Calculated properties

BLYP gives ordered MnSe<sub>0.5</sub>Te<sub>0.5</sub> in P-6m2 (under biaxial strain of -1% in the (11-20) plane) a net spin moment of 0.00 μB per atom.

r²SCAN predicts that ZrTiO4 in P2/c (-1% biaxial strain in the (010) plane) (remark: doubtful) has a direction-averaged hole mass m<sub>h</sub> (harmonic mean) of 1.662 m_e.

PBE predicts that HoCo4Pb6 in I-42m has a mean atomic volume of 21.3 A^3/atom.

r²SCAN predicts that ScInN2 in Pmn21 (+2.4% uniaxial strain along [001], other dimensions held) has an ε<sub>s</sub> of 12.2.

SevenNet-0 (machine-learned potential) gives Nb1 O4 Ti1 in P2<sub>1</sub> a lowest zone-center optical phonon frequency (negative if imaginary) of 107.0 1/cm.

PW91 gives C3 Nb1 W2 in P-6m2 (P3m1 configuration, 33% heteroatomic pairs) (remark: doubtful) a D(E) averaged from about 0.4 eV below to about 0.4 eV above E<sub>F</sub> of 0.308 states/eV per atom.

PBEsol gives a 2D sheet of Bi1 Sb1 Te3 (biaxial in-plane strain ε = +4.5%) a lowest zone-center optical phonon frequency (negative if imaginary) of 41.63 1/cm.

PET-OMat-S (machine-learned potential) predicts that Nb1 O5 Ta1 in C2/m (-1% uniaxial strain parallel to [010]) has a strain energy per atom of 2.230 meV per atom and an axial stress under uniaxial loading (tensile positive) of -4.353 GPa.

GFN1-xTB (tight binding) predicts that ordered W<sub>0.5</sub>Mo<sub>0.5</sub>S<sub>2</sub> in P-3m1 (under biaxial strain of +1.5% in the (0001) plane) has a mean atomic volume of 17.7 A^3/atom.

LDA gives ilmenite sodium niobate an energy relative to the Pm-3m phase of -25.70 meV per atom.

r²SCAN predicts that Mn1 O4 Zn2 in P4<sub>1</sub>22 has a net spin moment of 0.43 μB per atom.

PBE gives PbPdO2 in Imma (+0.75% uniaxial strain along [001]) (remark: doubtful) a D(E) averaged from about 0.2 eV below to about 0.2 eV above E<sub>F</sub> of 0.059 states/eV per atom.

SevenNet-0 (machine-learned potential) gives PZT 50/50 in P4/mmm (under 12 GPa pressure) a mean atomic volume of 12.9 A^3/atom.

PET-OMAD-S+D3(BJ) (machine-learned potential) gives gallium nitride in P6<sub>3</sub>/mmc an E<sub>f</sub> of -0.15 eV atom⁻¹. In the lab, GaN (P63mc) shows a formation enthalpy of -130 kJ/mol, or -0.67 eV per atom (a quantity whose measured values have been debated).

r²SCAN gives Pt1 Ru1 in P-6m2 (under 2 GPa pressure) a dilatation ΔV/V of -0.650 %.

PBE predicts that In5N4As in Imm2 has an E<sub>f</sub> of 0.15 eV atom⁻¹.

PBEsol predicts that hexagonal tungsten trioxide in P6/mmm (under biaxial strain of -1% in the (10-10) plane) has a mean atomic volume of 14.8 A^3/atom. In the lab, unstrained WO3 (P6/mmm) shows a volume of 14.99 Å³/atom (diffraction).

EAM (force field) predicts that Co2 Fe4 Ni1 Pt1 in C2/m has a lowest zone-center optical phonon frequency (negative if imaginary) of 89.49 1/cm.

r²SCAN predicts that Al2 Ga1 P2 Sb1 in P3m1 (remark: without LO-TO splitting) has a top zone-centre optical mode of 444 1/cm.

PBEsol predicts that wurtzite-derived Zn<sub>3</sub>WN<sub>4</sub> (under biaxial strain of -1.2% in the (100) plane) has a cell length a of 6.571 Å, a cell parameter along the b axis of 5.553 Å, a unit cell dimension c of 5.242 Å, a density of 7.570 g/cm^3, a ⟨d<sub>NN</sub>⟩ of 1.923 Å and a min. W–1NN distance of 1.862 Å. As measured, Zn3WN4 (Pmn21) has a = 6.56, b = 5.681, c = 5.324 Å (synchrotron powder XRD, on the paper's own axes).

PET-MAD-S 1.6 (machine-learned potential) gives Ag2 O6 W1 Zr1 in R-3 a mean atomic volume of 12.3 A^3/atom.

PBE predicts that Ba1 Hf2 O6 Pb1 in P4/mmm (shear strain of +6.75% between the [110] and [001] directions) has a theoretical bandgap energy of 3.28 eV.

PBEsol gives monoclinic hafnium oxide in P2<sub>1</sub>/c (remark: doubtful: it includes the strain energy of another functional's geometry) an E<sub>f</sub> of -3.62 eV atom⁻¹. Experimentally, it has a formation enthalpy of -1144.7 kJ/mol (monoclinic, 298 K).

SevenNet-0 (machine-learned potential) gives Cs2PbO3 in Cmc21 a mean atomic volume of 23.7 A^3/atom.